Computed values

Crystal & Space group & System & Method & Remark & Result & measured \\
\hline
SrCaCu2Si2 & P4mm & - & PET-OMat-S (machine-learned potential) & - & mean atomic volume 20.7 A^3/atom & - \\
FePd3 & I4/mmm, #139 & - & HISS & without LO-TO splitting & top zone-centre optical mode 226 cm^-1 & - \\
Y4Au3Li & P4/mmm, #123 & - & r2SCAN & - & lowest optical-branch frequency at the BZ center (negative for an imaginary mode) 37.45 cm^-1 & - \\
CaPtN & P42/mmc, #131 & +3% biaxial strain in the (110) plane & mTASK & - & density of states within about 0.2 eV of the Fermi energy 0.254 states/eV per atom & - \\
SrMg7O8 & P3m1, #156 & - & optB88-vdW & - & mean atomic volume 13.3 A^3/atom & - \\
TaPbSe2 & P-6m2, #187 & - & HSE06 & - & mean atomic volume 24.4 A^3/atom & volume = 23.96 Å³/atom (diffraction) \\
BaYPd2Al4 & Amm2, #38 & - & r2SCAN+SOC & - & ΔHf -0.65 eV per atom & - \\
HfZrPtS6 & P3m1, #156 & - & BEEF-vdW & - & ΔHf -1.21 eV per atom & - \\
PdNiSn4 & P4/mmm, #123 & - & PBEsol+DMFT & - & calculated band gap 0.00 eV & - \\
GaB3Sb2As2 & Cm, #8 & +2% uniaxial strain along [010] & SOGGA & - & mean atomic volume 17.7 A^3/atom & - \\
ZrTiGe2Si2 & C2, #5 & - & r2SCAN & - & ΔHf -0.45 eV per atom & - \\
Ce2NBi & P4/nmm, #129 & - & PBEsol & - & lowest optical-branch frequency at the BZ center (negative for an imaginary mode) 45.68 cm^-1 & - \\
SrMg2PtGa & I4mm, #107 & - & SOGGA11 & - & ΔHf -0.60 eV per atom & - \\
TaAgCu4 & F-43m, #216 & - & PET-OMAD-S (machine-learned potential) & - & mean atomic volume 13.0 A^3/atom & - \\
CdTa2O6 & Imm2 & on the lattice of ZnTa2O6 & DD-RSH-CAM & - & calculated band gap 5.41 eV & - \\
TiPt2S3Se3 & P3m1, #156 & -3% biaxial strain in the (0001) plane & TM & - & density of states within about 0.2 eV of the Fermi energy 0.096 states/eV per atom & - \\